DFT results

In the lab, Ag2HgSnS4 (Pmn21) shows a band gap of 1.32 eV (wurtzite-stannite). With B1WC, we obtain for wurtzite-stannite Ag2HgSnS4 a theoretical band gap of 0.98 eV.
With HSE06, we obtain for tetragonal titanium ruthenium nickel antimonide Ti2RuNiSb2 (110) (I-42d) (4.2 Å film) a theoretical band gap of 0.71 eV.
With HSE06, we obtain for monoclinic Pb6Sn4S6Te3Se (Cm) a theoretical band gap of 0.39 eV.
Measurements on bulk HfCuGe2 (P4/nmm) find a band gap of 0 eV (a metal, no gap). Calculations on the (101) surface of HfCuGe2 (P4/nmm) (3.5 Å film) with LDA yield a theoretical band gap of 0.00 eV.
Calculations on trigonal intermetallic AuNiBi2 (P-3m1) with HSE06 yield a theoretical band gap of 0.00 eV.
When bulk Li2EuGeS4 (I-42m) is measured, the band gap is 2.54 eV. Calculations on tetragonal Li2EuGeS4 (100) (I-42m) (9.7 Å film) with PBEsol yield a theoretical band gap of 0.18 eV.
With PBEsol, we obtain for monoclinic Sc8C2O (110) (C2/m) (11.2 Å film) a theoretical band gap of 0.00 eV.
With HSE06, we obtain for triclinic SrMg5SeS5 (P1) a theoretical band gap of 3.83 eV.
When V3Sn (Pm-3n) is measured, the band gap is 0 eV (A15, a metal, no gap). Calculations on A15 V3Sn (Pm-3n) with HISS yield a theoretical band gap of 0.00 eV.
Calculations on Mg2La3In (P4/mmm) with MS-B86bl yield a theoretical band gap of 0.00 eV.
Calculations on monoclinic BiAsSe2Te (C2/m) with SCAN0 yield a theoretical band gap of 1.39 eV.
Calculations on tetragonal intermetallic Ag3Cu2 (101) (P4/nmm) (11.2 Å film) with HSE06 yield a theoretical band gap of 0.00 eV.